{"formula": "CrWB4", "sg": "P-6m2", "xc": "DFT-PBE", "formation energy [eV per atom]": -0.37}
{"formula": "BaCaAl8", "sg": "#12", "xc": "DFT-PBE", "remark": "doubtful", "density of states within about 0.2 eV of the Fermi level [states/eV per atom]": 0.291}
{"formula": "SnCdS2", "case": "sheet", "xc": "DFT-PBEsol", "calculated smallest direct gap [eV]": 2.055}
{"formula": "W2MoO9", "sg": "#164", "case": "+3% uniaxial strain along [0001]", "xc": "WC", "calculated smallest direct gap [eV]": 0.507}
{"formula": "PtAgCuAl", "sg": "Pmmm", "xc": "DFT-PBEsol", "volume [Å³ per atom]": 14.2}
{"formula": "CdZnS2", "sg": "#115", "case": "-1.5% uniaxial strain along [100]", "xc": "DFT-PBE", "remark": "without LO-TO splitting", "highest zone-center phonon [cm⁻¹]": 296}
{"formula": "GaBP2", "sg": "R3m", "case": "+1% biaxial strain in the (0001) plane", "xc": "DFT-PBE", "lattice constant a [Å]": 3.581, "lattice constant c [Å]": 17.68, "density [g/cm³]": 3.616, "mean distance to the nearest neighbour [Å]": 2.091, "shortest distance from Ga to its first shell of neighbours [Å]": 2.278, "longest distance from Ga to its first shell of neighbours [Å]": 2.361}
{"formula": "Hf3TiSe8", "case": "2D sheet, +0.5% uniaxial strain in its plane, at right angles to a shortest lattice vector", "xc": "DFT-PBEsol", "ionization energy [eV]": 5.49}
{"formula": "CdZnO2", "sg": "#160", "case": "+2% biaxial strain in the (0001) plane", "xc": "DFT-PBE", "volume [Å³ per atom]": 14.9}
{"formula": "CdZnIn4O8", "sg": "#216", "case": "at 20 GPa", "xc": "DFT-r2SCAN", "lattice constant a [Å]": 8.780, "density [g/cm³]": 7.507, "mean distance to the nearest neighbour [Å]": 2.048, "mean distance from the In site to its 6 nearest neighbours [Å]": 2.126}
{"formula": "HfZrN2", "sg": "#59", "case": "-2% biaxial strain in the (001) plane", "xc": "SCAN", "density of states within about 0.2 eV of the Fermi level [states/eV per atom]": 0.231}
{"formula": "In7GaGeSe7", "sg": "P3m1", "xc": "vdW-DF-C09", "volume [Å³ per atom]": 28.0}
{"formula": "Co6Zn2BN", "sg": "#123", "xc": "AM05", "density of states within about 0.2 eV of the Fermi level [states/eV per atom]": 1.048, "spin polarisation near the Fermi level [%]": -43.99, "largest spin moment on one atom [μB]": 0.510}
{"formula": "ScInN2", "sg": "R-3m", "xc": "DFT-PBE", "electron effective mass [electron masses]": 0.71}
{"formula": "Ca2ZnN2", "sg": "#139", "case": "+2.4% biaxial strain in the (001) plane", "xc": "DFT-PBEsol", "calculated band gap [eV]": 0.80, "observed": "unstrained Ca2ZnN2 (crystalline Ca2ZnN2, I4/mmm): band gap 1.6 eV (powder)"}
{"formula": "HfReS2Se2", "sg": "#156", "case": "+3% biaxial strain in the (0001) plane", "xc": "r2SCAN+rVV10", "calculated band gap [eV]": 0.00}
{"formula": "In6PAs3Sb2", "sg": "Pmm2", "xc": "DFT-HSE06", "calculated band gap [eV]": 0.51}
{"formula": "Se3MoO12", "sg": "#99", "xc": "DFT-PBE", "volume [Å³ per atom]": 15.9}
{"formula": "Sr3CdNb2O9", "sg": "#164", "xc": "DFT-PBE", "remark": "without LO-TO splitting", "highest zone-center phonon [cm⁻¹]": 831}
{"formula": "AlSb2PTe5", "sg": "P-3m1", "case": "P-3m1 order with 33% unlike pairs", "xc": "rev-vdW-DF2", "formation energy [eV per atom]": -0.04}
{"formula": "Pb3Cd3STe5", "sg": "#47", "xc": "DFT-PBE", "volume [Å³ per atom]": 30.9}
{"formula": "MoVS4", "sg": "P-3m1", "case": "-1% uniaxial strain along [1-100]", "xc": "LAK", "magnetic moment [μB per atom]": 0.16}
{"formula": "Ru3Co5", "sg": "#25", "xc": "DFT-PBE", "remark": "doubtful: it includes the strain energy of another functional's geometry", "formation energy [eV per atom]": 0.26}
{"formula": "MoCrAlC", "sg": "#186", "xc": "DFT-r2SCAN", "calculated band gap [eV]": 0.00}